## clean RuAl(110), C atom (in C2H5S; bonded to 3 H and C) of reacted EtSH (split into C2H5S (on Ru) and H (on Ru)), coverage = 1.00/nm2
RPBE ΔSCF on r2SCAN+rVV10 geometries results
remark: its lab check passed, but had no case like this; other products may be lower
C 1s BE (vs. EF, one-point calibration to experiment): 284.82 eV

## sinoite (disilicon dinitride oxide), copper substituting for silicon (Cu_Si), most stable geometry for each charge state
DFT-HSE06 results
remark: the supercell may bias an open shell's anisotropy; not checked against measurements
ΔE^f (q = -2, EF = Ev, hydrostatic, ΔV/V0 = -1.5%): 180 meV
ΔE^f (q = -2, EF = Ev, hydrostatic, ΔV/V0 = +1.5%): -180 meV
strain-induced shift in formation energy under -2% in-plane biaxial strain on (001), q = -2, EF = E_VBM: 451 meV
strain-induced shift in formation energy under +2% in-plane biaxial strain on (001), q = -2, EF = E_VBM: -482 meV
change in defect formation energy at -1% strain under uniaxial stress along [100], charge state -2, Fermi level at the VBM: 104 meV
change in defect formation energy at +1% strain under uniaxial stress along [100], charge state -2, Fermi level at the VBM: -121 meV

## Au2LaSi2 (#139)
DFT-r2SCAN results
lattice parameter a: 4.378 angstrom
lattice parameter c: 10.223 angstrom
observed: a = 4.337, c = 10.18 Å (diffraction)

## the reaction CH3C(O)CHC(O)CH2O* → CH3C(O)CHC(CH2)O* + O* on Cu(111)
r2SCAN+rVV10//rev-vdW-DF2 results
remark: not checked against measurements
ΔEr (each adsorbed species calculated separately): -0.10 eV